Computed values

PbGeS2 (space group Pmc21) by HSE06+D3 -> calculated minimum direct band gap 1.71 eV, density 6.46 g cm⁻³, E_compound − E_competing phases 23 meV atom⁻¹
Ag2 Cu1 Fe1 O4 (space group P2/m), (0 1 0) facet by r²SCAN+U (remark: may be polar) -> specific surface energy 1.01 J/m^2
Hf5 Mg1 N6 (space group C2/m) by DFT (r2SCAN) -> atomic volume 11.4 A^3/atom
Ca23 Ga1 O32 Sn4 (space group Cm) by r²SCANh -> calculated electronic band gap 1.35 eV
Ga1 Ru4 Zr3 (space group P4/mmm), dilute Sb solute by DFT (r2SCAN) -> enthalpy of dissolution per Sb atom -0.99 eV, Sb dissolution enthalpy under solute-saturated conditions -0.04 eV, change in crystal volume on incorporating a single antimony impurity -2.4 Å3
In4Te3 (space group Pnnm) by r²SCAN+rVV10 -> Wulff shape elongation 1.3, equilibrium morphology flatness 1.033, area fraction of the dominant facet family in the Wulff shape 37 %, area-weighted mean surface energy from the Wulff construction 0.43 J/m^2, formation energy at a particle size of 5 nm -0.264 eV per atom, Wulff shape sphericity Ψ 0.93
Pb3 Sn1 Te4 (space group P4/mmm) by the study of doping limits (r²SCAN+rVV10, against HSE06's band edges) -> EC − EF at the n-type doping limit 0.311 eV, E_pin(p-type) − E_VBM -0.56 eV
Bi1 Cd1 Rb1 Te3 (space group Cmcm) by DFT (r2SCAN) -> high-frequency dielectric constant ε∞ (r2SCAN) 10.18
UTi4N4 (space group I4/m) by DFT (r2SCAN) -> density 7.68 g cm⁻³, E_compound − E_competing phases 49 meV atom⁻¹, cohesion energy 6.50 eV per atom, N(EF) 0.39 per eV per atom
Ag2 Hg1 Se3 Si1 Te1 (space group Cm) by HSE06 with spin-orbit coupling where it matters, averaged at 300 K, over all directions -> average hole effective mass (HSE06) 0.68 m₀
Si31 Ta1 (space group Cm) by DFT (r2SCAN) -> density 2.67 g cm⁻³, E_compound − E_competing phases 162 meV atom⁻¹, cohesion energy 4.65 eV per atom
Ga2 O7 Si2 (space group P2_1/c) by PBE0 -> formation energy per atom -2.46 eV per atom
Ga3 Mg9 Sr1 (space group C2/m) by DFT (r2SCAN) -> bulk modulus K 43 GPa
C2 F4 O4 S1 (space group P2_1/c), (0 1 1) facet by r²SCAN+rVV10 -> specific surface energy 0.13 J/m^2
Hf4 N5 Nb1 (space group I4/m), (0 0 1) facet by DFT (PBEsol) -> specific surface energy 1.62 J/m^2
As2 Ca2 Zn1 (space group Ibam), (0 1 0) facet by DFT (r2SCAN) -> specific surface energy 0.57 J/m^2
Li3 O4 Ta1 (space group P2/c) by DFT (r2SCAN) -> atomic volume 9.3 A^3/atom [expt.: volume = 9.40 Å³/atom (diffraction)]
ZrSi (space group Fm-3m), no spin by DFT (r2SCAN) -> density 5.03 g cm⁻³, cohesion energy 5.93 eV per atom, N(EF) 0.197 per eV per atom [expt.: ZrSi (phase not stated): density = 5.65 g/cm³ (X-ray)]
CuScS2 (space group P3m1) by hybrid DFT (HSE06) -> calculated minimum direct band gap 2.67 eV [expt.: smallest direct gap = 2.3 eV (optical absorption)]
Hg1 Mg1 P4 Sn2 (space group I-4) by r²SCAN+rVV10 -> elastic shear modulus 30 GPa, elastic modulus 79 GPa
Ga2 In1 Ir3 (space group P4/mmm), (1 1 0) facet by DFT (r2SCAN) -> work function Φ 4.95 eV
hexagonal antiperovskite Ba3SbN (space group P63/mmc), temperature: 300, doping: 20 by DFT (r2SCAN) -> complexity factor Nv*K* at an electron doping level of 10²⁰ cm⁻³ and T = 300 K 2.2, best-to-worst-axis S²σ ratio at room temperature, at the electron concentration that maximises the best-axis S²σ 3.1, complexity factor Nv*K* at a hole doping level of 10²⁰ cm⁻³ and T = 300 K 1.1, p-type power factor anisotropy at room temperature (best-axis peak over worst-axis value at the same doping) 1.5
Cd1 Mg1 S1 Se1 (space group P3m1) by r²SCAN+rVV10 -> magnetic moment per atom 0.00 μ_B/atom
Ga1 N1 O3 Zn3 (space group P3m1), (11-20) facet by DFT (r2SCAN) -> specific surface energy 1.38 J/m^2